First-principles data

[DFT-LDA] delta-WN, (0001) biaxial strain, ε_∥ = +2%, ε_⊥ = 0 (remark: without LO-TO splitting): highest-frequency Γ mode without LO–TO splitting = 460 cm-1
[r2SCAN meta-GGA] SrZn2Ge2 [I4/mmm, tetragonal], under uniaxial strain of +2% in the [100] direction: calculated bandgap = 0.00 eV; vs experiment: unstrained SrZn2Ge2 (I4/mmm): band gap = 0 eV (metallic, no gap)
[rVV10] WMoSTe3 [P3m1, trigonal], +2.4% axial strain along [1-100] at fixed cross-section (remark: without LO-TO splitting): highest-frequency Γ mode without LO–TO splitting = 363 cm-1
[DFT (PBE)] TaNbC2 [P-6m2]: density of states within about 0.2 eV of the Fermi energy = 0.413 states/eV per atom, mean carrier speed at the Fermi energy = 6.403 10⁵ m/s
[DFT (PBE)] InAlPAs [P3m1], -2.4% biaxial strain in the (0001) plane: lowest zone-center optical phonon frequency (negative if imaginary) = 63.03 cm-1
[PBE+U] NiTi2O5 [Cmcm]: E_form = -2.93 eV/atom
[SevenNet-l3i5 (machine-learned potential)] Al3As2Sb [P3m1, trigonal]: lowest zone-center optical phonon frequency (negative if imaginary) = 36.68 cm-1
[DFT (PBEsol)] AgNiCu2Al4 [Pmmm, orthorhombic]: E_form = -0.26 eV/atom
[PBE+D4] anti-Ruddlesden-Popper Ca4Sb2O, -2% equibiaxial strain in (001) (remark: without LO-TO splitting): highest-frequency Γ mode without LO–TO splitting = 384 cm-1
[DFT (PBEsol)] B2 MgAg, +1.5% equibiaxial strain in (111) (remark: without LO-TO splitting): highest-frequency Γ mode without LO–TO splitting = 212 cm-1
[DFT (PBE)] SnSiO4 [Ima2]: E_form = -1.99 eV/atom
[rigid-ion Morse (force field)] MgTiGeO5 [Amm2], -1.2% biaxial strain in the (010) plane: E(ε) − E(0) = 2.220 meV atom⁻¹, mean in-plane stress σ_∥ (positive = tensile) = -2.682 GPa
[WC] ScInGa2O6 [R3, rhombohedral], -1% equibiaxial strain in (0001): calculated bandgap = 3.05 eV
[DFT (PBE)] W2VSi6 [C2/m, monoclinic]: ρ = 8.092 g/cm^3, mean nearest-neighbour distance = 2.582 Å, lattice constant a = 8.473 Å, b lattice parameter = 3.204 Å, unit-cell parameter c = 9.586 Å, conventional unit cell angle β = 112.2 deg
[DFT (PBEsol)] Ba2FeTaO6 [P4/mmm, tetragonal]: ρ = 7.607 g/cm^3, mean nearest-neighbour distance = 2.139 Å, lattice constant a = 3.994 Å, unit-cell parameter c = 8.312 Å, mean bond length between the Ba site and its 12 nearest neighbours = 2.870 Å
[DFT (PBEsol)] MgNi4S6 [R-3, rhombohedral] (remark: without LO-TO splitting): highest-frequency Γ mode without LO–TO splitting = 413 cm-1
[PBE+U] FeSeO4 [Cmcm, orthorhombic]: atomic volume = 13.3 Å³ per atom
[HSE06 hybrid DFT] SrY2CoO5 [Immm, orthorhombic], magnetic moments reversed on every other (110) plane: maximum local spin moment = 2.421 μB
[r2SCAN meta-GGA] In5Al2N7 [C2, monoclinic]: calculated bandgap = 0.96 eV
[PET-OMat-S (machine-learned potential)] Rb2AuInI6 [Fm-3m]: atomic volume = 42.2 Å³ per atom
[DFT (PBEsol)] ordered Ni3Ge0.5Si0.5 [P4/mmm, tetragonal], -2.4% equibiaxial strain in (001) (remark: doubtful): density of states within about 0.2 eV of the Fermi energy = 0.429 states/eV per atom
[DFT (PBEsol)] MnO2 [Pa-3, cubic], magnetic moments reversed on every other (001) plane: maximum local spin moment = 2.490 μB, energy referenced to the solution from a ferromagnetic initial guess = -177.0 meV per Mn atom; vs experiment: MnO2 (P42/mnm): ordered moment = 2.34 μB (for Mn)
[MACE-MPA-0 (machine-learned potential)] HfSn2SiO8 [Pm, monoclinic] (remark: without LO-TO splitting): highest-frequency Γ mode without LO–TO splitting = 803 cm-1
[DFT (PBE)] ordered Si0.5Ge0.5O2 [P21, monoclinic], -1.5% equibiaxial strain in (001): lattice constant a = 4.965 Å, b lattice parameter = 8.408 Å, unit-cell parameter c = 5.160 Å, ρ = 2.897 g/cm^3, mean nearest-neighbour distance = 1.646 Å, smallest first-neighbour distance of silicon = 1.614 Å